According to r²SCAN, ordered CdSi0.5Ge0.5As2 in #82 has a volume of 25 Å³/atom.
According to PBEsol, CrVO4-type iron orthovanadate (+0.75% shear deformation between [010] and [001]) has a net magnetic moment of 0.8 μB/atom.
At the LAK level, HfNbO4 in #166 (uniaxial strain ε = +3.6% along [0001]) shows a density of states within about 0.2 eV of the Fermi level of 0.851 states/eV per atom.
According to PBE, RuFeTe2Se2 in #10 (remark: doubtful) has a shear modulus (Hill average) of 72.15 GPa, a Young's modulus (Hill average) of 176.8 GPa, a Poisson's ratio (Hill average) of 0.225, a longitudinal speed of sound in a polycrystal of 5.101 km/s, a transverse speed of sound in a polycrystal of 3.038 km/s and an elastic Debye temperature of 367.8 K.
At the PBE level, RbBaI3 in #62 (at the lattice parameters of RbPbI3) shows a mean electron effective mass of 0.75 m_e.
According to PET-OMAD-S+D3(BJ) (machine-learned potential), SbNbO4 in #14 (starting from the P-1 structure) has a volume of 13 Å³/atom. Measurements on SbNbO4 (Pna21) find a volume of 13.47 Å³/atom (diffraction).
At the PBE level, SnWO5 in Pmn21 (-3% uniaxial strain along [100]) shows a longest distance from Sn to its first shell of neighbours of 2.140 Å and a mean transverse strain of 1.028 %.
At the PBEsol level, TiO2 (titanium(IV) oxide) in #227 shows a volume of 12 Å³/atom. Experimentally, TiO2 (P42/mnm) has a volume of 10.39 Å³/atom (diffraction).
According to PET-MAD-S 1.6 (machine-learned potential), RbLuF4 in #166 has a shear modulus (Hill average) of 27.55 GPa, a Young's modulus (Hill average) of 71.55 GPa, an elastic constant C11 of 100.2 GPa, an elastic constant C12 of 54.06 GPa, an elastic constant C13 of 34.38 GPa and an elastic constant C33 of 90.98 GPa.
At the PET-OMat-S (machine-learned potential) level, GeSi11 in P-4m2 (+1.2% biaxial strain in the (001) plane) shows an energy relative to the unstrained cell of 2.951 meV/atom and a mean in-plane stress, positive in tension of 1.899 GPa.
At the PBEsol level, In4Ga3As3Sb4 in #8 shows a volume of 29 Å³/atom.
At the HSE06 level, NaCrO2 (sodium chromium oxide) in #12 shows a theoretical band gap of 4.6 eV.